Computed values

bismuth oxyselenide (Bi₂O₂Se) in #139, -1% [100] uniaxial strain / AM05 / volume per atom 18.2 A^3/atom [measured: unstrained Bi2O2Se (I4/mmm): volume = 18.49 Å³/atom (diffraction)]
BaSr₂Cd₂O₅ in #12 / hybrid DFT (HSE06) / minimum optical phonon frequency ω_min at the Γ point (imaginary modes negative) -70.77 cm^-1
SrMg2Pd in R3m / WC / electronic density of states near the Fermi level (within about 0.2 eV) 0.574 states/eV per atom / average band velocity magnitude at EF 6.080 10⁵ m/s
Zn₄InGaO₇ in #194, ε_biax = -1.2% in the (112̄0) plane / hybrid DFT (HSE06) / calculated lowest direct band-gap energy E_dir 2.813 eV
V₂Nb₂CN₃ in #38 / optB88-vdW (remark: doubtful: it includes the strain energy of another functional's geometry) / ΔEf -1.04 eV atom⁻¹
TaRhCoCu in #216 / r2SCAN+rVV10 / ΔEf -0.21 eV atom⁻¹
cubic zirconia in #225 / hybrid DFT (HSE06) / calculated band gap 5.02 eV [measured: band gap = 5.8 eV (cubic fluorite, indirect)]
silicon carbide (SiC) in #136 / DFT-PBEsol / minimum optical phonon frequency ω_min at the Γ point (imaginary modes negative) 140.7 cm^-1 / isotropic average of the lattice thermal conductivity tensor at 300 K 407.9 W/m·K / basal-plane (⊥ c) lattice thermal conductivity at T = 300 K 348.2 W/m·K / κph ∥ c at 300 K 527.2 W/m·K / average lattice thermal conductivity of the isotopically pure crystal at 300 K 445.4 W/m·K [measured: SiC (6H, P63mc): thermal conductivity = 5 W/(cm K) (300 K), thermal conductivity = 4.9 W/(cm K), or 490 W/(m K) (single crystal, in the basal plane, 300 K, n-type, N impurity 1e17 per cm3, longitudinal heat flow), thermal conductivity = 273 W/(m K) (single crystal, along c, 300 K, semi-insulating)]
MgCo in P4/mmm / hybrid DFT (HSE06) / magnetic moment per atom 0.86 μB/atom
RbNaZnO₂ in #15 / r2SCAN+D3(BJ) / volume per atom 15.4 A^3/atom
CuPtF₆ in #148 / DFT (r2SCAN) / magnetic moment per atom 0.12 μB/atom
Cs2AgAs in Cmcm, +4.5% biaxial strain in the (001) plane / DFT-PBEsol / minimum optical phonon frequency ω_min at the Γ point (imaginary modes negative) 33.41 cm^-1
stannite copper cadmium germanium selenide / r2SCAN+rVV10 / calculated lowest direct band-gap energy E_dir 0.169 eV [measured: optical gap = 1.2 eV (taken as a direct gap, at 300 K, from a Tauc plot of absorption, on a single crystal)]
tantalum monoxide (TaO) in #166, under 8 GPa pressure / DFT (LDA) / minimum optical phonon frequency ω_min at the Γ point (imaginary modes negative) 226.2 cm^-1
HgCd₂Se₃ in #9 / BEEF-vdW / ΔEf -0.44 eV atom⁻¹
BeZn₂S₂Se in #156 / DFT-PBEsol / ε(0) 9.1